First-principles data

r²SCAN gives HgGa2 (Fm-3m) a theoretical band gap of 0.00 eV.

GGA-PBEsol predicts that Zr3TiN4 (Pm-3m) has a longitudinal speed of sound in a polycrystal of 8.431 km/s, a transverse speed of sound in a polycrystal of 4.885 km/s and an elastic Debye temperature of 719.5 K.

PET-OMAD-S (machine-learned potential) gives rhombohedral ScCuO2 a shear modulus (Hill average) of 32.51 GPa, a Young's modulus (Hill average) of 90.64 GPa, an elastic constant C11 of 202.5 GPa, an elastic constant C12 of 77.55 GPa, an elastic constant C13 of 102.9 GPa and an elastic constant C33 of 378.8 GPa.

When CsBr (Pm-3m) is measured, the bulk modulus is 15.93 GPa (cesium chloride, single crystal, from stiffness constants). GGA-PBEsol predicts that CsCl-type CsBr (Pm-3m) has a bulk modulus of 16 GPa.

GGA-PBEsol gives ScIn3N4 (P3m1) an energy of formation of -0.47 eV per atom.

In experiments on unstrained Ca2ZnN2 (crystalline Ca2ZnN2, I4/mmm), the smallest direct gap is 1.9 eV (powder). GGA-PBE gives Ca2ZnN2 (I4/mmm) (-0.8% biaxial strain in the (001) plane) a theoretical smallest direct gap of 0.962 eV.

In experiments on AgCl (Fm-3m) at ambient pressure, the highest zone-centre phonon is 119 cm⁻¹ (25 K, far-infrared reflection). GGA-PBEsol predicts that rock-salt AgCl (Fm-3m) (at p = 6 GPa) (remark: without LO-TO splitting) has a top optical phonon of 156 cm⁻¹.

GGA-PBEsol predicts that TiMoN (I4_1md) has a volume of 11.8 Å³ per atom.

Experimentally, InN (wurtzite, P63mc) has a bulk modulus of 125.5 GPa (fitted with unusually high pressure derivative 12.7, angle-dispersive X-ray diffraction). PET-OMAD-S (machine-learned potential) gives cubic InN a bulk modulus of 131 GPa.

GGA-PBEsol predicts that TaN (P63/mmc) has a resistivity times mean free path, ρλ (in the basal plane) of 33.52 10⁻¹⁶ Ω m² and a resistivity times mean free path, ρλ (along c) of 18.35 10⁻¹⁶ Ω m².

When BaSe (Fm-3m) is measured, the band gap is 3.6 eV. PBE0 gives rock-salt BaSe (Fm-3m) a theoretical band gap of 3.52 eV.

GGA-PBEsol gives TiMoC (R3m) a theoretical band gap of 0.00 eV.

vdW-DF-cx predicts that delafossite CuInO2 (R-3m) (remark: doubtful: the gap is so narrow that the bands may be inverted) has a mean electron mass of 0.44 electron masses.

As measured, LiRhO2 (R-3m) has a = 3.02, c = 14.3 Å (CsCl2I type). GGA-PBEsol gives layered LiRhO2 a density of 6.325 g/cm³, a mean distance to the nearest neighbour of 2.079 Å, a lattice constant a of 3.047 Å, a lattice constant c of 13.89 Å and a mean distance from the Rh site to its 6 nearest neighbours of 2.050 Å.

PBE0@PBE predicts that NaN3 (R-3m) has a theoretical smallest direct gap of 6.556 eV.

Experimentally, MgZn2Se3 (alloy, P63mc) has a thermal conductivity of 2.287 W/(m K) (295 K, photopyroelectric calorimetry). GGA-PBEsol gives MgZn2Se3 (I-4m2) a lowest optical phonon at the zone centre (negative if imaginary) of 59.11 cm⁻¹, a mean electronic relative permittivity of 6.377, a mean lattice thermal conductivity at 300 K of 11.91 W/(m K), a lattice thermal conductivity across the c axis at 300 K of 13.27 W/(m K), a mean lattice thermal conductivity at 300 K with a single isotope of each element of 12.39 W/(m K) and a long-wavelength refractive index (mean over directions) of 2.525.

PET-MAD-S 1.6 (machine-learned potential) gives PbNb2O6 (P-31m) a bulk modulus of 100 GPa.

GFN1-xTB (tight binding) gives Nb (Im-3m) (+1.5% biaxial strain in the (001) plane) an energy relative to the unstrained cell of 3.799 meV/atom and a mean in-plane stress, positive in tension of 1.894 GPa.

PBEsol+D3 gives GaAl2P2N (Cm) a mean electron mass of 0.35 electron masses.

HSE gives antifluorite K2Se a theoretical smallest direct gap of 3.267 eV.

In the lab, GaP (F-43m) shows a band gap of 2.25 eV (zincblende, 300 K). HSE06@PBE gives zinc-blende GaP (F-43m) a theoretical band gap of 2.25 eV.

PBE+D3(BJ) predicts that Al2PAs (P-4m2) has a hole mass (harmonic mean over directions) of 0.292 m_e.

GGA-PBEsol predicts that B2 TaW has a density of states within about 0.4 eV of the Fermi level of 0.675 states/eV per atom, a highest zone-centre vibration of the computed cell of 201.7 cm⁻¹ and an energy of mixing from W and Ta in the Im-3m structure of -107.9 meV/atom.

GGA-PBEsol predicts that Hg2STe (P-4m2) (remark: without LO-TO splitting) has a top optical phonon of 211 cm⁻¹.

GGA-PBEsol gives face-centered cubic Ir (uniaxially strained by +2.4% along [001]) a resistivity times mean free path, ρλ (in the basal plane) of 3.798 10⁻¹⁶ Ω m², a resistivity times mean free path, ρλ (along c) of 3.563 10⁻¹⁶ Ω m², an energy relative to the unstrained cell of 12.73 meV/atom and a uniaxial stress, positive in tension of 11.81 GPa.

Measurements on LiCl (Fm-3m) find a band gap of 9.5 eV (rock-salt, approximate). LDA gives rock-salt LiCl a theoretical smallest direct gap of 6.583 eV.

In experiments on CuBr (F-43m), the band gap is 3.08 eV (cubic (Td), single crystal, direct). GW (G₀W₀@PBE) predicts that zinc-blende CuBr has a theoretical smallest direct gap of 1.294 eV.

Stillinger-Weber (force field) gives Zn3HgSe4 (P-43m) a volume of 24.0 Å³ per atom.

GGA-PBEsol gives C15 ZrZn2 (uniaxially strained by -1% along [001]) (remark: doubtful: the k-mesh, or the interpolation on it, may be too coarse) an electron-phonon coupling constant λ of 0.735.

r²SCAN predicts that rutile SnO2 ((001)-plane biaxial strain: -3%) has an energy relative to the unstrained cell of 24.32 meV/atom and a mean in-plane stress, positive in tension of -10.71 GPa.

Measurements on unstrained CsAu (Pm-3m) find a volume of 38.71 Å³/atom (diffraction). MACE-MPA-0 (machine-learned potential) gives CsAu (Pm-3m) (uniaxially strained by -2.4% along [001]) a volume of 41.6 Å³ per atom.

r²SCAN gives LiI (Cmcm) (at the lattice parameters of InI) a mean distance to the nearest neighbour of 2.674 Å and a mean distance from the Li site to its 7 nearest neighbours of 3.541 Å.